Simulation summary

Crystal & Symmetry & Method & Remark & Result & measured \\
\hline
LiI & Fm-3m & vdW-DF3-opt2 & - & a 5.934 angstrom & a = 6 Å (rock salt, X-ray diffraction) \\
xenotime yttrium orthophosphate & I4_1/amd & optB86b-vdW & - & a 6.907 angstrom; c-axis lattice parameter 6.042 angstrom & a = 6.885, c = 5.982 Å \\
corundum-type Mg4Ta2O9 & - & revPBE & - & a 5.244 angstrom; c-axis lattice parameter 14.281 angstrom & a = 5.17, c = 14.143 Å (Nb2Mn4O9 type) \\
BiCuOSe (bismuth copper oxyselenide) & P4/nmm & DFT (PBE) & - & a 3.955 angstrom; c-axis lattice parameter 9.108 angstrom & a = 3.921, c = 8.913 Å (298 K) \\
Ba2SmInTe5 & Cmc2_1 & optB88-vdW & - & a 4.591 angstrom; lattice constant b 20.391 angstrom; c-axis lattice parameter 14.220 angstrom & a = 4.535, b = 20.151, c = 14.086 Å (153 K, diffraction, on the paper's own axes) \\
graphite (carbon) & P6_3/mmc & rev-vdW-DF2 & - & a 2.465 angstrom; c-axis lattice parameter 6.654 angstrom & a = 2.46, c = 6.71 Å (hexagonal) \\
L21 Cu2NiSn & - & PBE0 & - & a 6.030 angstrom & a = 5.92 Å (Cu2AlMn type (L21)) \\
antifluorite diberyllium boride & - & SCAN & - & a 4.565 angstrom & a = 4.661 Å (fluorite type) \\
BaLa2In2Se7 & Pbam & PBE0 & - & a 12.215 angstrom; lattice constant b 13.033 angstrom; c-axis lattice parameter 4.208 angstrom & - \\
Ba2ZnSi2O7 & C2/c & r2SCAN+D3 & - & a 8.410 angstrom; lattice constant b 10.695 angstrom; c-axis lattice parameter 8.422 angstrom; lattice parameter β 111.22 ° & - \\
defect chalcopyrite CdGa2S4 & I-4 & DFT (PBEsol) & - & a 5.520 angstrom; c-axis lattice parameter 10.191 angstrom & a = 5.577, c = 10.08 Å (thiogallate) \\
CaFe4Sb12 skutterudite & - & revPBE+D3 & - & a 9.024 angstrom & a = 9.162 Å (filled skutterudite) \\
BaSi2O5 & Pnma & PBE0 & - & a 13.557 angstrom; lattice constant b 7.714 angstrom; c-axis lattice parameter 4.663 angstrom & a = 13.512, b = 7.69, c = 4.634 Å (diffraction, on the paper's own axes) \\
cubic hafnium(IV) nitride & - & vdW-DF-cx & - & a 6.662 angstrom & a = 6.701 Å (powder X-ray diffraction) \\
red bronze KMo3O9 & C2/m & rVV10 & - & a 14.305 angstrom; lattice constant b 7.751 angstrom; c-axis lattice parameter 6.449 angstrom; lattice parameter β 92.49 ° & - \\
CrB-type ScSi & Cmcm & vdW-DF-cx & - & a 3.960 angstrom; lattice constant b 9.845 angstrom; c-axis lattice parameter 3.649 angstrom & a = 3.988, b = 9.882, c = 3.659 Å (powder, experimental cell quoted from ICSD 42946, on the paper's own axes) \\
rhombohedral zinc germanate & - & r2SCAN meta-GGA & - & a 14.249 angstrom; c-axis lattice parameter 9.516 angstrom & a = 14.27, c = 9.581 Å (diffraction) \\
CaNb2O6 (calcium metaniobate) & Pbcn & LAK & - & a 15.058 angstrom; lattice constant b 5.845 angstrom; c-axis lattice parameter 5.248 angstrom & a = 14.986, b = 5.748, c = 5.225 Å (powder, X-ray diffraction, on the paper's own axes) \\
chalcopyrite copper aluminum telluride & - & r2SCAN+D4 & - & a 6.017 angstrom; c-axis lattice parameter 11.957 angstrom & a = 5.976, c = 11.8 Å (chalcopyrite, 298 K) \\
zinc-blende cuprous chloride & - & revPBE+D3 & - & a 5.318 angstrom & a = 5.416 Å (nantokite) \\
TmPt3 & Pm-3m & vdW-DF-cx & - & a 4.040 angstrom & a = 4.04 Å (diffraction) \\
B11 TiAg & - & MS2 & - & a 2.899 angstrom; c-axis lattice parameter 8.024 angstrom & a = 4.11 Å (tP4) \\
KAg11V4O16 & Pbca & BLYP & it relaxed far from the starting structure & a 10.402 angstrom; lattice constant b 18.551 angstrom; c-axis lattice parameter 10.928 angstrom & - \\
LiYF4 (lithium yttrium fluoride) & I4_1/a & revPBE & - & a 5.303 angstrom; c-axis lattice parameter 10.934 angstrom & a = 5.167, c = 10.733 Å (scheelite) \\